Calculated properties

Crystal	Symmetry	Case	measured	Theory	Remark	Result
trigonal CdZnSe2	P3m1	-	-	DFT-PBEsol	-	hole mass (harmonic mean over directions) 0.198 m_e
SnSi4C3Ge2	R3m	-	-	GFN1-xTB (tight binding)	-	density of states within about 0.2 eV of the Fermi level 0.166 states/eV per atom
monoclinic FeMoSi2	P21	ε_biax = +2% in the (001) plane, all other strains zero	-	MACE-MPA-0 (machine-learned potential)	-	energy relative to the unstrained cell 11.64 meV/atom; mean in-plane stress, positive in tension 6.742 GPa
orthorhombic SnGe2C3	Imm2	-	-	PET-MAD-S 1.6 (machine-learned potential)	-	volume 13 Å³ per atom
rhombohedral InAlO3	R3m	ε_biax = -3% in the (11-20) plane, all other strains zero	-	AM05	doubtful	hole mass (harmonic mean over directions) 1.570 m_e
tetragonal SrPbSnTiO6	I-4	-1.5% isotropic strain within the (100) plane	-	DFT (LDA)	-	energy relative to the unstrained cell 6.279 meV/atom; mean in-plane stress, positive in tension -5.399 GPa
trigonal Cd4TeSSe2	P3m1	-3% isotropic strain within the (0001) plane	-	DFT-PBEsol	-	lattice constant a 4.189 Å; lattice constant c 29.02 Å; density 5.778 g/cm³; mean distance to the nearest neighbour 2.587 Å; shortest distance from Cd to its first shell of neighbours 2.508 Å; longest distance from Cd to its first shell of neighbours 2.786 Å
cubic SrF2	Fm-3m	+2.4% biaxial strain in the (110) plane	-	HSE06@PBE	-	calculated band gap 8.9 eV
trigonal In3AlP3As	P3m1	uniaxially strained by +1.5% along [0001]	-	DFT-PBEsol	-	hole mass (harmonic mean over directions) 0.135 m_e; energy relative to the unstrained cell 2.027 meV/atom; uniaxial stress, positive in tension 1.772 GPa
SbO2	Fm-3m	-	SbO2 (Pna21): volume 12.83 Å³/atom (diffraction)	DFT-PBEsol	-	volume 12 Å³ per atom
monoclinic B3Al2As5	C2	-	-	MACE-MPA-0 (machine-learned potential)	-	bulk modulus 83 GPa
rhombohedral PbSi4C5	R3m	+2.4% isotropic strain within the (0001) plane	-	DFT-PBE	-	hole mass (harmonic mean over directions) 0.626 m_e; energy relative to the unstrained cell 18.08 meV/atom; mean in-plane stress, positive in tension 9.857 GPa
awaruite (Ni3Fe)	-	+1.2% isotropic strain within the (001) plane	-	DFT-PBEsol	-	density 8.995 g/cm³; mean distance to the nearest neighbour 2.464 Å; shortest distance from Fe to its first shell of neighbours 2.464 Å; longest distance from Fe to its first shell of neighbours 2.495 Å; strain normal to the (001) plane -1.355 %
As2Te3	-	nanosheet, strained +1.2% along both in-plane axes	-	DFT-PBE	-	electron affinity 4.4 eV
orthorhombic CuPS2	Amm2	-	-	PET-OMAD-S (machine-learned potential)	without LO-TO splitting	highest zone-center phonon frequency 309 cm⁻¹
33R-SiC	R3m	-3% uniaxial strain along [11-20]	unstrained SiC (α, wurtzite, P63mc): electron mass 0.6 m_e	DFT-r2SCAN	-	mean electron effective mass 0.46 electron masses
InYAl2N4	P-42m	-	-	PET-OMat-S (machine-learned potential)	-	elastic constant C44 63.88 GPa; Poisson's ratio (Hill average) 0.322; longitudinal speed of sound in a polycrystal 6.829 km/s; transverse speed of sound in a polycrystal 3.498 km/s; elastic Debye temperature 488.0 K
tetragonal WReO6	P4/mmm	-	-	WC	-	density of states within about 0.2 eV of the Fermi level 0.170 states/eV per atom
rhombohedral InSbSe2Te	R3m	-	-	DFT (LDA)	-	lowest optical phonon at the zone centre (negative if imaginary) 47.83 cm⁻¹
hexagonal InSb	P63/mmc	-	-	DFT-PBEsol	-	density of states at the Fermi level 0.524 states/eV per atom; mean Fermi velocity 8.866 10⁵ m/s; energy relative to the zinc blende structure 106.3 meV/atom
HgZnSSe	R3m	-1.5% biaxial strain in the (0001) plane	-	DFT-PBEsol	-	volume 23 Å³ per atom
trigonal W2SSe3	P-3m1	-	-	GFN1-xTB (tight binding)	-	bulk modulus 57 GPa
orthorhombic MgHgSeTe	Pmm2	-	-	DFT-r2SCAN	-	calculated smallest direct gap 0.890 eV
rhombohedral MgPbSe2	R-3m	-	-	DFT-PBEsol	without LO-TO splitting	highest zone-center phonon frequency 221 cm⁻¹
monoclinic Ni3Cu4	C2/m	uniaxially strained by +0.5% along [010]	-	DFT-PBE	doubtful	density of states within about 0.2 eV of the Fermi level 0.828 states/eV per atom; spin polarisation near the Fermi level -22.52 %
HfTeS2	-	sheet	-	DFT (LDA)	doubtful	density of states within about 0.2 eV of the Fermi level 0.063 states/eV per atom
TiNbCu4	F-43m	+2% biaxial strain in the (001) plane	-	DFT-PBE	-	density of states within about 0.2 eV of the Fermi level 1.667 states/eV per atom
WS2	-	nanosheet, strained -0.5% along both in-plane axes	-	DFT-PBEsol	-	mean distance to the nearest neighbour 2.396 Å; height between the outermost atoms 3.147 Å; shortest distance from W to its first shell of neighbours 2.396 Å; longest distance from W to its first shell of neighbours 2.396 Å
rhombohedral InS	R3m	-	InS (Pnnm): volume 23.29 Å³/atom (diffraction)	DFT (LDA)	-	volume 25 Å³ per atom
orthorhombic LiAg3O2	Ibam	+2% isotropic strain within the (001) plane	unstrained LiAg3O2 (Ibam): volume 14.10 Å³/atom (diffraction)	SevenNet-l3i5+D3(BJ) (machine-learned potential)	-	volume 14 Å³ per atom
hexagonal Sm3Co8Sn4	P63mc	-	-	DFT-PBE	-	lattice constant a 8.984 Å; lattice constant c 7.516 Å
open-framework Si (Si24)	Cmcm	-1.5% biaxial strain in the (100) plane	unstrained Si (Cmcm): smallest direct gap 1.51 eV (single crystal, optical absorption)	DFT-PBEsol	-	calculated smallest direct gap 0.403 eV